Experiment gives C6H10O3 (P32) at ambient pressure a volume of 8.81 Å³/atom (180 K, diffraction). rVV10 predicts that C₆H₁₀O₃ (P3₂) (under an applied pressure of 6 GPa) has a cell volume per atom of 6.8 Å^3/atom.

r2SCAN gives IrPtRh₄Ni₂Al₈ (Imm2) (uniaxial strain ε = -3% along [001]) a cell volume per atom of 13.1 Å^3/atom.

MACE-MPA-0 (machine-learned potential) predicts that Ca₂AuO₂I (R3̄m) has a cell volume per atom of 22.1 Å^3/atom.

rSCAN gives Mg₂B₃ (C2/m) (remark: doubtful: the cell's symmetry or starting geometry may have kept it from a lower structure) a cell volume per atom of 13.4 Å^3/atom.

HISS gives SrRh₂SiGe (P4/nmm) a cell volume per atom of 17.7 Å^3/atom.

r2SCAN predicts that Pd₄CuGa (C2/m) has a cell volume per atom of 14.2 Å^3/atom.

r2SCAN predicts that argyrodite Li₆PO₅Br (+1.5% isotropic strain within the (001) plane) has a cell volume per atom of 11.0 Å^3/atom.

SevenNet-0 (machine-learned potential) gives W₃Pt₂ (P6₃/mmc) a cell volume per atom of 18.3 Å^3/atom.

r2SCAN gives gallium antimonide (Pa3̄) (+1.6% isotropic strain within the (111) plane) a cell volume per atom of 27.1 Å^3/atom.

In the lab, In2O3 (R-3c) shows a volume of 12.61 Å³/atom (diffraction). r2SCAN gives indium(III) oxide (Pnma) a cell volume per atom of 11.9 Å^3/atom.

PBEsol predicts that NaCrHfTe₄ (Cm) (alternating spin-up and spin-down (110) planes) has a cell volume per atom of 29.6 Å^3/atom.

r2SCAN gives AgCu₃Au₃ (I4mm) a cell volume per atom of 14.9 Å^3/atom.